Simulation summary

PBE+D3(BJ) run on Ga₂B₃N₄As (R3m) finished: mass per unit volume = 5.314 g cm⁻³, average nearest-neighbor distance = 1.717 Å, length of lattice vector a = 2.719 Å, lattice parameter c = 44.34 Å, mean first-shell distance at the As site = 2.448 Å
PBE+D3(BJ) run on NbTe₂ (P6₃/mmc) finished: mass per unit volume = 7.530 g cm⁻³, average nearest-neighbor distance = 2.789 Å, length of lattice vector a = 3.613 Å, lattice parameter c = 13.58 Å, shortest Nb nearest-neighbor distance = 2.789 Å; vs experiment: NbTe2 (monoclinic, distorted octahedral, C2/m): density = 7.37 g/cm³
DFT-PBEsol run on GaAlAs₂ (P3m1), P3m1 site ordering, fraction of unlike pairs = 33% finished: mass per unit volume = 4.488 g cm⁻³, average nearest-neighbor distance = 2.453 Å, length of lattice vector a = 3.999 Å, lattice parameter c = 19.76 Å
DFT-PBE run on HfZrSi₂O₈ (I-4m2) finished: mass per unit volume = 5.666 g cm⁻³, average nearest-neighbor distance = 1.723 Å, length of lattice vector a = 6.649 Å, lattice parameter c = 6.018 Å, avg. NN distance at the Zr site (8 neighbors) = 2.215 Å
DFT-PBEsol run on Ag5AsS4 (Cmc21) finished: mass per unit volume = 6.286 g cm⁻³, average nearest-neighbor distance = 2.398 Å, length of lattice vector a = 7.537 Å, b = 11.90 Å, lattice parameter c = 8.752 Å, avg. NN distance at the As site (3 neighbors) = 2.290 Å
DFT-PBEsol run on TiPtSi (Pnma) finished: mass per unit volume = 10.32 g cm⁻³, average nearest-neighbor distance = 2.463 Å, length of lattice vector a = 6.302 Å, b = 3.780 Å, lattice parameter c = 7.327 Å, avg. NN distance at the Pt site (12 neighbors) = 2.740 Å; vs experiment: a = 6.336, b = 3.802, c = 7.337 Å (powder XRD, on the paper's own axes)
DFT-PBEsol run on TaNbSe₅ (Pm) finished: mass per unit volume = 5.752 g cm⁻³, average nearest-neighbor distance = 2.491 Å, length of lattice vector a = 5.102 Å, b = 4.960 Å, lattice parameter c = 8.041 Å, conventional unit-cell parameter β = 108.4 deg
DFT-r2SCAN run on InSe (P6₃/mmc) finished: mass per unit volume = 6.329 g cm⁻³, average nearest-neighbor distance = 2.947 Å, length of lattice vector a = 4.022 Å, lattice parameter c = 7.258 Å, avg. NN distance at the Se site (6 neighbors) = 2.947 Å; vs experiment: InSe (phase not stated): density = 5.55 g/cm³